Calculated properties

Co2InSb (P21) was studied in PBE, where its ρ equals 8.801 g/cm^3, its average distance from each atom to its closest neighbor equals 2.483 Å, its unit-cell parameter a equals 5.076 Å, its cell parameter along the b axis equals 5.021 Å, its lattice parameter c equals 5.326 Å and its lattice angle β of the conventional cell equals 99.82 deg.
Nb1 O2 (C2/m) (+1.2% biaxial strain in the (100) plane) was studied in r2SCAN+rVV10, where its D(E) averaged from about 0.4 eV below to about 0.4 eV above EF equals 0.265 states/eV per atom.
Within LDA, Al2 Ni1 Ru1 (P4/mmm) is found to have a heat of formation of -0.70 eV per atom.
B2 Ho1 (P6/mmm) (-1% biaxial strain in the (0001) plane) was studied in PBE+U, where its net magnetic moment μ equals 1.36 μ_B/atom. As measured, unstrained B2 Ho1 (P6/mmm) has a saturation moment per atom of 3.003 μB (single crystal, 2 K, SQUID magnetization at 5 T along the easy axis).